First-principles data

orthorhombic Li₂Ag₂Sn₂SbAs₃ (Fmm2)
functional: PBE
average distance from As to its 6 nearest neighbors: 2.708 Å

cubic PdSe₂(100) surface (Pa-3), t_film = 15.8 Å
functional: PBEsol
calculated E_gap: 0.00 eV
expt.: bulk PdSe2 (Pbca): band gap 0.4 eV (thermal gap)

Nb₂CSn MAX phase, As atom occupying a Sn lattice site (As_Sn), 1-in-8 replacement
functional: SevenNet-0 (machine-learned potential)
energy of substitution: -0.52 eV

tetragonal Cd₄HgTe₅(100) surface (I-4), t_film = 10.3 Å
functional: PBEsol
mean nearest-neighbour distance: 2.717 Å
extent of the slab's atomic coordinates along the surface normal: 9.657 Å
shortest interatomic distance d_min: 2.651 Å

WMn (Cmm2)
functional: PBEsol
calculated E_gap: 0.00 eV

monoclinic SnSi₅C₂(010) surface (Cm), t_film = 5.4 Å
functional: PBE
DOS within ~0.2 eV of EF: 0.438 states/eV per atom

orthorhombic InTe (Pnnm)
functional: MACE-MPA-0 (machine-learned potential)
mean atomic volume: 33.9 Å³ per atom
expt.: InTe (Fm-3m): volume 29.22 Å³/atom (diffraction)

monoclinic SiO₂ (C2)
functional: r2SCAN
calculated widest band gap in the vicinity of the Fermi level: 6.465 eV
calculated E_gap (HOMO-LUMO): 6.465 eV
expt.: SiO2 (phase not stated): band gap 9.0 eV (indirect)